According to LDA (VWN), Zr$_{2}$N$_{2}$ClBr (space group Pmm2, orthorhombic) (+0.8% biaxial strain in the (001) plane) has a computed E$_{gap}$ of 1.67 eV. At the DFT-r2SCAN level, SnTeO$_{4}$ (space group Cmmm, orthorhombic) shows a hole effective mass (harmonic mean over directions) of 0.630 m0. According to DFT-PBEsol, ε-tantalum nitride (space group P$\bar{6}$2m, hexagonal) (-0.8% uniaxial strain along [0001]) has a N(E) within ~0.2 eV of E$_{F}$ of 0.095 states/eV per atom, an energy difference ΔE with respect to the unstrained lattice of 1.522 meV/atom and a σ$_{uniaxial}$ (tensile > 0) of -5.196 GPa. According to PET-OMat-S (machine-learned potential), Ba$_{2}$RuTaO$_{6}$ (space group P4/mmm, tetragonal) has a Voigt–Reuss–Hill shear modulus of 87.68 GPa, a modulus of elasticity (Hill average) of 222.0 GPa, a c$_{11}$ of 292.4 GPa, a c$_{12}$ of 118.5 GPa, a c$_{13}$ of 78.37 GPa and a c$_{33}$ of 289.6 GPa. At the PBE+D3(BJ) level, NbW$_{3}$Se$_{5}$Te$_{3}$ (space group Cm, monoclinic) (+1% biaxial strain in the (100) plane) (remark: doubtful) shows a N(E) within ~0.4 eV of E$_{F}$ of 0.297 states/eV per atom. As measured, unstrained ZnO (wurtzite, P63mc) has a band gap of 3.37 eV. At the DFT (LDA) level, zincite (zinc oxide) (-1.2% uniaxial strain along [0001]) shows a computed smallest valence-to-conduction band gap at the same k-point of 1.082 eV. Experiment gives unstrained ScAlO3 (Pnma) a volume of 9.30 Å³/atom (293 K, diffraction). According to rev-vdW-DF2, scandium aluminate (ScAlO$_{3}$) (space group R3m, rhombohedral) (-1% uniaxial strain along [11-20]) has a V/N of 10.5 Å³/atom. As measured, LiInSe2 (Pna21) has a band gap of 2.83 eV (300 K, UV-vis-NIR transmission). According to DFT-r2SCAN, lithium indium selenide (LiInSe$_{2}$) (space group P3m1, trigonal) has a computed smallest valence-to-conduction band gap at the same k-point of 0.542 eV. According to DFT-PBEsol, TaVGe$_{2}$Si$_{2}$ (space group Cm, monoclinic) has a V/N of 14.3 Å³/atom. At the DFT-PBE level, TlAlPAs (space group R3m, rhombohedral) shows an enthalpy of formation of -0.13 eV per atom. As measured, unstrained VC (Fm-3m) has a volume of 9.14 Å³/atom (diffraction). According to GFN1-xTB (tight binding), rock-salt VC (space group Fm-3m) (+0.8% biaxial strain in the (001) plane) has a V/N of 8.9 Å³/atom. According to AM05, InAlO$_{3}$ (space group R3m, rhombohedral) has a conduction-band effective mass of 0.25 m0. According to DFT-PBE, Zn2SSe (space group P3m1) (+1.5% uniaxial strain along [11-20]) has a mean transverse normal strain of -0.426 %. At the PET-OMAD-S+D3(BJ) (machine-learned potential) level, Ge5SiP6 (space group Cm) (+2.4% uniaxial strain along [100]) shows an energy difference ΔE with respect to the unstrained lattice of 1.550 meV/atom and a σ$_{uniaxial}$ (tensile > 0) of 1.117 GPa. At the DFT-PBE level, face-centered cubic gold (-0.8% uniaxial strain along [001]) shows a N(E) within ~0.2 eV of E$_{F}$ of 0.292 states/eV per atom, a mean carrier speed at the Fermi energy of 13.28 10⁵ m/s, an energy difference ΔE with respect to the unstrained lattice of 0.138 meV/atom and a σ$_{uniaxial}$ (tensile > 0) of -0.281 GPa. At the PET-OMat-S (machine-learned potential) level, HfMoN$_{2}$ (space group P$\bar{3}$m1, trigonal) shows a Voigt–Reuss–Hill shear modulus of 154.8 GPa, a modulus of elasticity (Hill average) of 390.8 GPa, a c$_{11}$ of 410.9 GPa, a c$_{12}$ of 113.9 GPa, a c$_{13}$ of 237.8 GPa and a c$_{33}$ of 573.2 GPa.